DFT results

HSE06+D3(BJ) run on an O vacancy with added 2 H near the interface of amorphous HfO2 on monolayer WS2, 1.1 Å into the amorphous HfO2 from interface 1 (remark: one site in one model; one charge is only metastable; this method missed its lab check) finished: trap energy above the valence band of 1L WS2, +2/+1 transition = 3.69 eV, trap energy above the valence band of 1L WS2, +2/0 transition = 2.45 eV
rev-vdW-DF2 run on Langmuir–Hinshelwood step Ru(CH2CHCHCH2)(CO)3* + O* → Ru(CH2CHCHCH)(CO)3* + OH* on the (0001) surface of Ru precovered with 10.1 O per nm², simulation cell of 1.59 nm² in the surface plane finished: breaking C-H bond distance at the TS = 1.36 Å, d(H–O) at the transition state for the incipient bond = 1.30 Å, ν‡ (magnitude of the imaginary frequency, fixed slab) = 1010 cm^-1, q_ads(TS), net Bader charge = -0.34 e, ΔZPE‡ (forward) = -0.20 eV
PBEsol run on Nb [Im-3m] finished: atomic volume = 17.5 Å³/atom [measured: volume 18.07 Å³/atom (diffraction)]
LAK on r2SCAN geometries run on amorphous Ga-Zn oxide (Ga:Zn = 1:5), Zn atom (with a share of the trapped electrons; neighbours O at 1.93 and 1.96 Å; H at 2.05 Å; nearest metal Zn at 2.35 Å; 1.82 Å from the defect) at an O vacancy with one H 2.6 Å away (charge -1; as H on metal; the missing O was bonded to 1 Ga and 2 Zn; the metals nearest to the vacant site are Zn at 1.4 Å, Zn at 1.5 Å, Zn at 1.8 Å, Ga at 2.5 Å and Zn at 2.9 Å) (remark: such values missed their lab check; a learned potential made the glass; it may ionize in a larger cell; metals trap two of the electrons, and in HSE06 such forms are almost never as stable as charge +1) finished: C_Q (e²qQ/h) of ⁶⁷Zn = 30.7 MHz, quadrupolar asymmetry = 0.45
r2SCAN+rVV10 on rev-vdW-DF2 geometries run on unpassivated (110) face of rutile-structured TiO2, ordered monolayer of the phosphonic acid C4H11O3P (R-PO(OH)2 → RPO3H* + H*, R = butyl, H* on a surface anion), coverage 5.23 molecules nm⁻², 2 per surface cell (remark: this kind of calculation missed its lab check; sensitive to the slab's thickness; such changes were mostly too negative; not every molecule is bonded to the surface; protons moved, so the layer isn't quite the equation's product) finished: work function change upon coating (vacuum level shift, no band bending) = -1.66 eV
r2SCAN run on α-quartz SiO2, C–S defect pair (C_O–S_O), minimum-energy configuration at every charge state (remark: not checked against measurements) finished: (+1/0) thermodynamic transition level above the valence band edge = 2.81 eV, d(E_T − E_V)/dp, +1/0 level = 46 meV/GPa, shift per unit pressure of the (+1/0) trap depth measured from the conduction band edge, E_C − E_T = 47 meV/GPa
ωB97X-D3(BJ) run on gas-phase ligand exchange Ru(CH3)Cp(CO)2 + GeH4 → RuHCp(CO)2 + GeH3CH3 finished: relative entropy ΔS of the singlet TS in step 1 of 2 at 298 K and 1 bar (separated reactants as zero) = -146.1 J/(mol K), zero-point energy contribution to the transition-state enthalpy relative to the separated reactants (singlet pathway, step 1 of 2) = 2.7 kJ mol⁻¹
ωB97X-D3(BJ) run on TS of the ligand exchange Ti(CH3)Cl3(g) + SiCl4(g) → TiCl4(g) + SiCl3CH3(g), reaction path with spin multiplicity 1 finished: absolute frequency of the imaginary mode = 184 cm^-1, Ti–Si bond length (additional bond between the reactants) = 2.92 Å, Mayer bond order of the extra titanium–silicon bond connecting the two reactant fragments = 0.19, Ti–Cl bond length (additional bond between the reactants) = 2.65 Å, Mayer bond order of the extra titanium–chlorine bond connecting the two reactant fragments = 0.37, sum of Hirshfeld charges on the atoms of the first reactant = -0.12 e
optB88-vdW//rev-vdW-DF2 run on *AlCl2I → *AlClI + *Cl on Ni2Al3(10-11) (Al-terminated) (remark: the same calculation in rev-vdW-DF2 missed its lab check) finished: transition-state energy relative to the adsorbed reactant = 0.38 eV, apparent activation energy relative to the gas-phase reactant = -2.41 eV
HSE06 run on 4H-SiC [P63mc], B on C's site next to vanadium (V, which isn't a vacancy) on Si's site, 4H polytype, charge -1, spin 1/2, on the quasi-cubic site of C and the quasi-cubic site of Si, about Cs symmetry, nucleus: C with 3 Si at 1.85 to 1.86 Å and 1 V at 1.97 Å, 1.97 Å from the atom with the most spin, mean of 2 alike (remark: a mean over unlike nuclei or directions; sensitive to the k-mesh) finished: ¹³C hyperfine A-tensor eigenvalue closest to zero = -15.6 MHz, intermediate-magnitude principal value of the ¹³C hyperfine tensor = -17.2 MHz, A(¹³C) principal value (largest in magnitude) = -18.7 MHz, core-polarization contribution to the ¹³C isotropic hyperfine coupling constant = 2.83 MHz
transition-state theory with Eckart tunneling on PBE0-D3(BJ)//ωB97X-D3(BJ) run on gas-phase reaction Hf(CH3O)(MeCp)2(CH3) + B(OH)(OSiH3)2 → Hf(OB(OSiH3)2)(CH3O)(MeCp)2 + CH4, second reactant: a molecular model of boron's hydroxyl; surface modeled: silica (remark: not checked against measurements; another of the model's groups binds in the highest saddle, which may lie too low) finished: decadic logarithm of the reaction rate constant in cm³ per molecule per second at 100 °C in the high-pressure limit = -20.3, decadic logarithm of the reaction rate constant in cm³ per molecule per second at 200 °C in the high-pressure limit = -19.9, decadic logarithm of the reaction rate constant in cm³ per molecule per second at 300 °C in the high-pressure limit = -19.6, decadic logarithm of the reaction rate constant in cm³ per molecule per second at 400 °C in the high-pressure limit = -19.4
LC-ωPBE-D3(BJ)/SMD//B3LYP-D4 run on NH2O⁻-induced splitting of Si(OSiH3)2(OH)-OSiH3 (SiO2 model cluster) at its Si–O bond under aqueous conditions, plus 3 explicit H2O, etchant conc. 1 M, proceeding associatively on a path other than the lowest found (remark: this method missed its lab check) finished: largest free energy barrier at 25 °C measured from the reactants or any preceding minimum = 90.3 kJ mol⁻¹
r2SCAN+rVV10 run on hydroxylated α-Al2O3(0001) (15.3 bridging OH/nm²), band of the Si-O stretch of O bonded to two Al and Si (mixed with the bend of OH bonded to two Al; skeletal bend at Si bonded to three C and O; one mode per cell) at the reacting site before the step O-SiMe3* + Al2Me6 → O-Al2Me5* + SiMe4 (earlier: SiMe3(NMe2) binds at O-H and loses NMe2 as HNMe2), lateral cell size 1.4 nm² (remark: not checked against measurements) finished: I_IR per cell (E ⊥ surface) = 100 km/mol
DD-PBE0 on HSE06 geometries run on A-La2O3, Y–vacancy defect pair (Y_La–V_O), charge +1, spin 1/2, on the O site with 6 La at a mean 2.73 Å, about Cs symmetry, nucleus: Y with 6 O at 2.19 to 2.61 Å, part of the defect, 3.97 Å from the atom with the most spin finished: spin density integrated over the atom's Voronoi cell = 0.106 electrons
DD-r2SCAN run on bixbyite In2O3 [Ia-3], Ti–vacancy defect pair (Ti_In–V_In), at In sites with 6 O neighbors (average 2.18 Å) and 6 O neighbors (average 2.19 Å), spin moment 2 μB in the +2 charge state and 1 μB in the +1 charge state (remark: the same atoms are lower as another defect; such values missed their lab check) finished: vertical emission energy for radiative electron capture at charge state +2 = 1.23 eV, vertical optical transition energy for electron ionization at q = +1 = 3.45 eV
LAK on r2SCAN geometries run on amorphous InGaZnO_x (In/Ga/Zn molar ratio 10/1/1), O atom (bonded to 3 In at 2.09 to 2.23 Å), quenched sample no. 6, free of defects (remark: such values missed their lab check; a learned potential made the glass) finished: ¹⁷O quadrupolar coupling constant C_Q = 4.90 MHz